Calculated properties

Q: What does HSE06 give for Ba2AuO2I in R-3m?
A: The formation energy is -2.0 eV per atom.

Task: estimate the PET-OMat-S (machine-learned potential) result for the point defect Sn_{Fe} in full-Heusler FeCo2Ga (1 out of 8).
Answer: substitution energy 1.1 eV

Task: estimate the OFR2 result for Hf2PSe2 in R-3m (remark: doubtful: it includes the strain energy of another functional's geometry).
Answer: formation energy -1.4 eV per atom

Q: What does r2SCAN give for the (001) surface of KFeCl4 in P21/c (4.9 Å film)?
A: The surface energy is 0.1 J/m².

Q: What does EAM (force field) give for intermetallic AgAl3 in P4/nmm?
A: The volume is 17 Å³ per atom.

Q: What does r2SCAN give for double perovskite Sr2LuBiO6(010) surface (5.9 Å thick film)?
A: The theoretical smallest direct gap is 1.480 eV.

Experiment gives Cs2P2MnSe6 (P21/c) a band gap of 2.19 eV (powder, 295 K, diffuse reflectance).
Q: What does CAM-B3LYP give for Cs2P2MnSe6 in P21/c?
A: The theoretical widest gap near the Fermi level is 5.491 eV, the theoretical gap between filled and empty levels is 5.491 eV and the largest spin moment on one atom is 4.503 μB.

Q: What does rev-vdW-DF2 give for the neutral point defect V_{Se} in Nb2SSeTe2 in P3m1 (24-atom supercell, referenced to the pure elements) (remark: doubtful: the cells may differ in a second way, such as a distortion that only some of them made, so their differences needn't come from the stated change)?
A: The formation energy is 2.6 eV.

Task: estimate the PBEsol+SOC result for MnSb4Se7 in C2/m (remark: not the ground state).
Answer: largest spin moment on one atom 4.148 μB and largest orbital moment on one atom, in size 0.016 μB

Task: estimate the vdW-DF result for Al substituting for Sn in Sr2CaSnTe4 in P2/m (1 in 4) (remark: doubtful).
Answer: theoretical widest gap near the Fermi level 0.837 eV

Task: estimate the r2SCAN result for LaBiO2Te(100) surface in I4mm (4.0 Å thick film).
Answer: theoretical smallest direct gap 1.947 eV

Q: What does optB88-vdW give for the neutral point defect V_{Sc} (next to 5 Ag, 3 Ir and 6 Sc) in intermetallic Sc4IrAg3 in R-3m (32-atom host supercell)?
A: The density of states within about 0.4 eV of the Fermi level is 0.766 states/eV per atom.

Q: What does r²SCAN+SOC give for the point defect W_{Ti} (site 3 of 4) in Ti5Nb3CN7 in Cm (1 out of 10)?
A: The density of states within about 0.4 eV of the Fermi level is 0.366 states/eV per atom.

Task: estimate the BEEF-vdW result for a 2D slab of InGa5Te4S2 in Cm (1 ML).
Answer: hole mass (harmonic mean over directions) 0.317 m_e

Task: estimate the PBEsol result for the (11-20) surface of Ga2Al3As2Sb3 in R3m (4.2 Å film).
Answer: theoretical band gap 1.4 eV

Task: estimate the r2SCAN result for the neutral point defect V_{O} (site 1 of 4) in Sn3GeO8 in Pmmm (24-atom supercell, referenced to the pure elements).
Answer: formation energy 4.6 eV

Task: estimate the HSE06 result for the neutral point defect Sn_{Si} in SiSn in Fmmm (48-atom simulation cell, Si-rich chemical potentials) (remark: doubtful: it includes the strain energy of another functional's geometry).
Answer: formation energy -0.7 eV

Q: What does PBEsol give for the (100) surface of MoRu2Ni in Imm2 (4.1 Å film)?
A: The surface energy is 3.0 J/m².

Q: What does HSE06 give for LaPdAs (lanthanum palladium arsenide) in Cmcm?
A: The theoretical band gap is 0.0 eV.

Q: What does r2SCAN give for the (010) surface of In2AlAs3 (indium aluminum arsenide) in Imm2 (12.6 Å thick film)?
A: The surface energy is 0.6 J/m².

Task: estimate the MGGAC result for SrMgAlSn2 in I-4m2.
Answer: density of states within about 0.4 eV of the Fermi level 0.326 states/eV per atom

Task: estimate the MS-B86bl result for the neutral point defect Au_{Al} (5-fold site) in intermetallic La2Pd4AuAl3 in P-4m2 (40-atom host supercell).
Answer: density of states within about 0.4 eV of the Fermi level 0.584 states/eV per atom

Task: estimate the TM result for the neutral point defect H_{i} in Ca2Rh3CuSb4 (calcium rhodium copper antimonide) in P-4m2 (30-atom host supercell).
Answer: density of states within about 0.4 eV of the Fermi level 0.515 states/eV per atom

Task: estimate the MACE-MPA-0 (machine-learned potential) result for intermetallic Cd4LaGd3Pd8 in Pm-3m.
Answer: bulk modulus 82 GPa